Computed values

LAK gives LaY3Hf2Zr2O14 in C2/m (remark: doubtful: it includes the strain energy of another functional's geometry) a formation energy per atom of -3.92 eV atom⁻¹.
PET-MAD-S 1.6 (machine-learned potential) gives a (100)-oriented surface of CdPb4S3Se2 in No. 107 (slab thickness = 6.3 Å) a γ_surf of 0.54 J/m².
PBEsol gives the (001) surface of SrAg2Te2 in C2/c (10.1 Å film) a γ_surf of 0.21 J/m².
PBEsol gives a (100)-oriented surface of Al4Ca in No. 139 (slab thickness = 10.7 Å) a D(E) averaged from about 0.2 eV below to about 0.2 eV above E_F of 0.337 states/eV per atom.
r2SCAN+SOC gives Al2In2N3Sb in No. 6 a D(E) averaged from about 0.4 eV below to about 0.4 eV above E_F of 0.124 states/eV per atom.
PBEsol gives MnGdSi in No. 129 a length of lattice vector a of 3.902 Å and a unit cell dimension c of 7.066 Å. When MnGdSi (P4/nmm) is measured, a = 4.009, c = 7.183 Å (powder X-ray diffraction).
HSE06 predicts that copper replacing palladium (next to 2 Au and 10 Pd) in AuPd7 in No. 225 (substitution level 1/28) has a D(E) averaged from about 0.4 eV below to about 0.4 eV above E_F of 1.047 states/eV per atom.
r2SCAN gives a (001)-oriented surface of SnZrHf in No. 129 (slab thickness = 7.9 Å) a γ_surf of 1.12 J/m².
LDA predicts that a sheet of Ca2HgI4 in R-3m (1 layer) (remark: doubtful: it includes the strain energy of another functional's geometry) has a formation energy per atom of -1.61 eV atom⁻¹.
MACE-MPA-0 (machine-learned potential) predicts that TiV2C2 in Immm has a Voigt–Reuss–Hill shear modulus of 124.4 GPa, a Young's modulus E in the Hill approximation of 308.2 GPa, a Poisson's ratio (Voigt–Reuss–Hill average) of 0.239, an aggregate compressional wave velocity V_P of 8.359 km/s, a transverse elastic wave velocity in the polycrystal of 4.895 km/s and a Debye temperature from elastic wave velocities of 724.0 K.
r2SCAN+SOC gives a (10-10)-oriented surface of Y2Mg4Ca3 in No. 164 (slab thickness = 9.5 Å) a work function of 2.94 eV.
WC gives a (110)-oriented surface of ZrSc4Mg in No. 123 (slab thickness = 11.3 Å) (remark: doubtful: it includes the strain energy of another functional's geometry) a γ_surf of 1.33 J/m².